DFT results

YFe2S6 (P-31m) / HSE06 / magnetic moment 0.11 μB/atom
NpCo2Ge2 (I4/mmm, no. 139) / PBEsol / magnetic moment 0.80 μB/atom
AlB2-type chromium diboride (P6/mmm, no. 191), +2% biaxial strain in the (0001) plane / vdW-DF2 (remark: doubtful: it relaxed to a cell whose proportions differ from the given one's by over 8%) / magnetic moment 0.46 μB/atom
CrNi2Al3 (P4/mmm, no. 123), +2% biaxial strain in the (001) plane, other dimensions held / PBEsol (remark: not the ground state) / magnetic moment 0.00 μB/atom
RuNi3Ag3Al (R3m, no. 160) / r2SCAN / magnetic moment 0.35 μB/atom
Ni9InSn2 (P-6m2) / AM05 / magnetic moment 0.28 μB/atom
Ba2SrRuS6 (I4/m), at 1.5 GPa / HSE06 / magnetic moment 0.00 μB/atom
Gd3O (P6_322, no. 182) / r2SCAN / magnetic moment 6.01 μB/atom
BaFeSeO6 (C2, no. 5), spins up-up-down-down / LDA+U / magnetic moment 0.00 μB/atom
CoPtBr6 (C2/m, no. 12), spins ferromagnetic / r2SCAN / magnetic moment 0.38 μB/atom
manganese(II) nitride (Mn3N2) (I4/mmm, no. 139), -1% biaxial strain in the (001) plane / PBEsol (remark: not the ground state) / magnetic moment 1.28 μB/atom
CuV3O8 (C2/m), -0.5% biaxial strain in the (010) plane / r2SCAN (remark: doubtful: the result may have an error that comes from the set-up or the analysis) / magnetic moment 0.17 μB/atom
Mn2As2O7 (C2/m), spins alternating (001) planes / PBEsol / magnetic moment 0.00 μB/atom
DyFe3B2 (P6/mmm), +6.75% shear strain between [11-20] and [0001] / r2SCAN (remark: doubtful: a reported test of magnetic order or of stability may not show what is said of it) / magnetic moment 1.51 μB/atom
L12 TiCo3 (Pm-3m, no. 221) / PBEsol+SOC / magnetic moment 0.62 μB/atom
lanthanum orthoferrite (LaFeO3) (Imma, no. 74) / LDA / magnetic moment 0.66 μB/atom [measured: LaFeO3 (orthorhombic perovskite, Pnma): saturation moment per atom = 0.0088 μB (single crystal, in a saturating field, weak ferromagnetic moment of canted antiferromagnet, bulk)]
BaVMnP2 (C2) / r2SCAN (remark: doubtful) / magnetic moment 0.66 μB/atom
Nd2Co2Al (Immm, no. 71), at 20 GPa / r2SCAN / magnetic moment 1.24 μB/atom
U2RuGa8 (P4/mmm, no. 123) / HSE06 (remark: not the ground state; doubtful) / magnetic moment 0.49 μB/atom
ZnAg2Mn2O6 (R-3) / r2SCAN / magnetic moment 0.55 μB/atom
RuCrSb2 (Pmc2_1, no. 26), spins parallel / WC / magnetic moment 0.71 μB/atom
NbVSe4 (Pm, no. 6) / r2SCAN+D3(BJ) / magnetic moment 0.33 μB/atom
Mn5FePt2Ni8 (P-1), -1% biaxial strain in the (001) plane / r2SCAN / magnetic moment 1.78 μB/atom
NpSi3 (P4/mmm, no. 123), +1.6% biaxial strain in the (001) plane / PBEsol+D3(BJ) / magnetic moment 0.00 μB/atom
B2 RhFe (Pm-3m), on the lattice of RhGa / TM / magnetic moment 2.14 μB/atom [measured: unstrained RhFe (CsCl-type, Pm-3m): saturation moment per atom = 1.85 μB (polycrystal, 52.0 at.% Rh; high-temperature ferromagnetic phase, extrapolated to 0 K, magnetization)]
MoNi4 (R-3m, no. 166), on the lattice of MoPd4 / r2SCAN / magnetic moment 0.61 μB/atom
Mn2CrIr2CuGa2 (P-4m2) / v2-sregTM (remark: doubtful) / magnetic moment 0.60 μB/atom
Eu3SnZnTe5 (R3m, no. 160) / HSE06 / magnetic moment 2.10 μB/atom
FeCo2Si (P4/mmm, no. 123) / PBEsol / magnetic moment 1.29 μB/atom [measured: FeCo2Si (Fm-3m): saturation moment per atom = 1.48 μB (1.8 K, SQUID magnetometry)]
GdY3Ga4O12 (Pm, no. 6) / HSE06 / magnetic moment 0.35 μB/atom
Cs2NpCl6 (Fm-3m, no. 225) / PBEsol / magnetic moment 0.33 μB/atom
MnFe2Co4Pt2 (P3m1, no. 156) / HSE06 (remark: doubtful: the cells may be in different spin or electronic states, so their differences needn't come from the stated change) / magnetic moment 2.05 μB/atom